Crystal	Symmetry	Functional	Magnetic moment per atom [Bohr magnetons per atom]	experiment
RbSbO3	Fd-3m	r2SCAN meta-GGA	0.00	-
HfPtGe	Pnma	r2SCAN+D4	0.00	-
SrS3O10	P1	r2SCAN+rVV10	0.00	-
YZn2Al	Fm-3m	r2SCAN meta-GGA	0.00	-
BaIn2O4	Fd-3m	DFT (PBEsol)	0.00	-
ScGaAl3	Cmmm	r2SCAN meta-GGA	0.00	-
LaIO4	C222_1	r2SCAN+rVV10	0.00	-
Mn3As2	P21/m	r2SCAN+rVV10	0.00	Mn3As2 (C2/m): net moment 0.198 μB/atom (in a field of 10 kOe, at a low temperature, by magnetometry, on a powder)
ZrSCl	Pmmn	r2SCAN+rVV10	0.00	-
Na2ThSb2	P-3m1	r2SCAN meta-GGA	0.00	-
ScMgSbTe	P3m1	r2SCAN+rVV10	0.00	-
Li4Ni3FeO8	R-3m	r2SCAN+U	0.12	-
BaSnTeS	P4mm	r2SCAN+rVV10	0.00	-
NaPdAg6	Fm-3m	DFT (PBE)	0.00	-
Li5MgSe	P4/mmm	r2SCAN meta-GGA	0.04	-
LaB2	P6/mmm	r2SCAN meta-GGA	0.00	-
CsBiRe2O9	P-1	r2SCAN meta-GGA	0.00	-
Ag2ZnSnO4	Pna2_1	r2SCAN+rVV10	0.00	-
Na2TiWO6	R3	HSE06 hybrid DFT	0.00	-
Heusler Rh2MnAl	-	r2SCAN meta-GGA	0.00	-
MgOs2Si2	I4/mmm	r2SCAN meta-GGA	0.00	-
SrBe3O4	P-62c	r2SCAN meta-GGA	0.00	-
PbGeTe2	R-3m	r2SCAN+rVV10	0.00	-
LiCa3N	R3m	DFT (PBEsol)	0.00	-